Computed values

With vdW-DF3-opt1, we obtain for K2SrPbGe2O7 (P3, no. 143) an atomic volume of 17.6 Å^3/atom.
Calculations on Ca2AsI (P3m1, no. 156) with PET-OMat-S+D3(BJ) (machine-learned potential) yield an atomic volume of 33.3 Å^3/atom. As measured, Ca2AsI (R-3m) has a volume of 31.10 Å³/atom (diffraction).
With PET-OMat-S (machine-learned potential), we obtain for Mg4SnS2Se3 (R-3m, no. 166) an atomic volume of 21.1 Å^3/atom.
Calculations on BaSrRu2O6 (Imm2) with PET-OMat-S (machine-learned potential) yield an atomic volume of 12.9 Å^3/atom.
Calculations on HfNbS3Te (P3m1, no. 156) with rev-vdW-DF2 yield an atomic volume of 22.1 Å^3/atom.
With AM05, we obtain for layered hexagonal MgMoN2 an atomic volume of 9.5 Å^3/atom. Experimentally, it has a volume of 9.68 Å³/atom (298 K, diffraction).
With AM05, we obtain for BaAlBr6 (Fm-3m, no. 225) (at a pressure of 6 GPa) an atomic volume of 36.8 Å^3/atom.
Calculations on ordered Cd0.75Zn0.25Te (P-43m, no. 215) with SCAN yield an atomic volume of 32.7 Å^3/atom.
Calculations on Zr3TiC2Sn2 (P3m1) with SOGGA11 yield an atomic volume of 17.8 Å^3/atom.
With PBEsol, we obtain for NaLiCuF6 (P-31c, no. 163) an atomic volume of 12.1 Å^3/atom.
Calculations on 1T-platinum disulfide with LDA (remark: doubtful: it relaxed to a cell whose proportions differ from the given one's by over 8%) yield an atomic volume of 16.5 Å^3/atom. Experimentally, it has a volume of 18.26 Å³/atom (diffraction).
With SCAN+rVV10, we obtain for Ag2SiTe3 (Imm2, no. 44) (+0.75% uniaxial deformation along [100]) an atomic volume of 29.5 Å^3/atom.
With r2SCAN, we obtain for SrCu2O2 (I41/amd, no. 141) (+1% biaxial strain parallel to (110)) an atomic volume of 14.8 Å^3/atom.
With PBEsol, we obtain for CoPt5 (P4/mmm) an atomic volume of 14.3 Å^3/atom.
With r2SCAN, we obtain for TiNb4N5 (C2/m, no. 12) (at a pressure of 3 GPa) an atomic volume of 10.4 Å^3/atom.
With PET-OMat-S (machine-learned potential), we obtain for ScNbRu (Pmmm, no. 47) an atomic volume of 17.5 Å^3/atom.